Simulation summary

Compound, Symmetry, System, observed, Theory, Remark, Volume [Å³/atom]
Sr2AsI, R-3m, -, -, HISS, -, 36.1
C3H8ClNO4, P21/c, at 4 GPa, "C3H8ClNO4 (P21/c) at ambient pressure: volume = 9.71 Å³/atom (293 K, diffraction)", r²SCAN+D3(BJ)-ATM, -, 7.7
GaLi3, Fm-3m, -, -, PBEsol, -, 15.5
Rh5RuAl6, Cmmm, -, -, WC, -, 13.3
CaMnSb2, P4/nmm, -, -, PBEsol, -, 24.0
Cu3Ag7, C2/m, -, -, r2SCAN, -, 15.6
Zn2Ni5Cu, I4/mmm, -, -, r2SCAN, -, 11.1
CoRuTi2Sb2, R3m, -, -, r2SCAN, -, 18.0
Ca2GeO4, I4/mmm, at 16 GPa, "Ca2GeO4 (Pnma) at ambient pressure: volume = 14.46 Å³/atom (295 K, diffraction)", rigid-ion Morse (force field), -, 10.8
Al5CuIrTi, P3m1, +3% biaxial strain in the (0001) plane, -, PET-OMAD-S (machine-learned potential), -, 15.9
LuB2C2, P4/mbm, -, volume = 9.76 Å³/atom (diffraction), PBEsol, -, 9.5
Ni4SiGe3, Pm, -, -, LDA, -, 12.6
CoMn3, P63/mmc, at 2 GPa, -, HSE06, -, 9.9
SnPb3Te3S, Cm, -, -, r2SCAN, -, 32.7
N, C2221, at 0.5 GPa, -, PET-OMAD-S+D3(BJ) (machine-learned potential), doubtful: it relaxed to a cell whose proportions differ from the given one's by over 8%, 19.6
In2ZnNb3, P4/mmm, -, -, r2SCAN, -, 18.2